Computed values

r2SCAN predicts that LaSm2SbO7 (Cmcm) has a volume of 14.5 Å³/atom.
r2SCAN predicts that calcium samarium copper oxide (Ca16SmCu31O64) (P-1) has a volume of 11.1 Å³/atom.
r2SCAN gives nickel zirconium telluride (NiZrTe2) (P-3m1) a volume of 21.7 Å³/atom.
r2SCAN+rVV10 predicts that indium gallium sulfide (InGaS3) (Cmc21) has a volume of 22.3 Å³/atom.
r2SCAN predicts that ytterbium tantalum carbide (Yb2Ta4C5) (P-3m1) has a volume of 13.3 Å³/atom.
r2SCAN gives Li2PbMgSn2O8 (P43212) a volume of 12.3 Å³/atom.
r2SCAN gives Zn2PdO4 (P4122) a volume of 10.9 Å³/atom.
rev-vdW-DF2 predicts that TiBr3 (Fddd) has a volume of 26.7 Å³/atom. In the lab, TiBr3 (R-3) shows a volume of 28.21 Å³/atom (diffraction).